Calculated properties

| crystal | symmetry | case | expt. | theory | result |
|---|---|---|---|---|---|
| 2H-ZnS | - | initialized in the wurtzite phase | volume = 19.81 Å³/atom (diffraction) | PET-OMAD-S (machine-learned potential) | average volume per atom 19.2 A^3/atom |
| wurtzite GaAs | P6_3mc | (0001) plane strained biaxially by -3% | unstrained GaAs (F-43m): band gap = 1.43 eV (bulk) | PBE | theoretical direct band gap 0.296 eV |
| ThCr2Si2-type BaCo2As2 | I4/mmm | - | - | PET-OMat-S (machine-learned potential) | average volume per atom 20.0 A^3/atom |
| NaZnP | P4/nmm | +3% uniaxial strain along [001] | - | PBE+D3 | strain energy 3.350 meV atom⁻¹; uniaxial stress (+ tensile, − compressive) 2.089 GPa |
| RuNiSi4 | R-3m | at 6 GPa | - | RPBE | near-Fermi-level density of states (DOS, window half-width ≈ 0.2 eV) 0.336 states/eV per atom |
| trigonal MgCuVF6 | P-31c | - | - | PBE+U | max. atomic spin moment ms 1.960 μB |
| rhombohedral Mg2TiGeO6 | R3 | - | - | LDA | length of lattice vector a 4.973 angstrom; c 13.61 angstrom; D_calc 4.531 g cm⁻³; mean distance to the closest neighbouring atom 1.889 angstrom; minimum first-shell coordination distance d_min of Mg 2.015 angstrom; d_max from Mg to its first coordination shell 2.145 angstrom |
| Ga3Al2PAs4 | R3m | - | - | PBE | average volume per atom 23.1 A^3/atom |
| rhombohedral InGaO3 | R3c | (11-20) plane strained biaxially by +3% | unstrained InGaO3 (P63/mmc): volume = 11.42 Å³/atom (diffraction) | PET-MAD-S 1.6+D3(BJ) (machine-learned potential) | average volume per atom 11.3 A^3/atom |
| gamma-WO3 | - | (001) plane strained biaxially by +2% | - | PBEsol | strain energy 2.748 meV atom⁻¹; avg. in-plane stress (+ = tension) 1.051 GPa |
| InGaSb2 | P3m1 | - | - | PET-OMAD-S (machine-learned potential) | heat of formation -0.08 eV atom⁻¹ |
| rock-salt CsI | - | (001) plane strained biaxially by -1.5% | unstrained CsI (Pm-3m): band gap = 6.0 eV | LAK | theoretical electronic band gap 4.29 eV |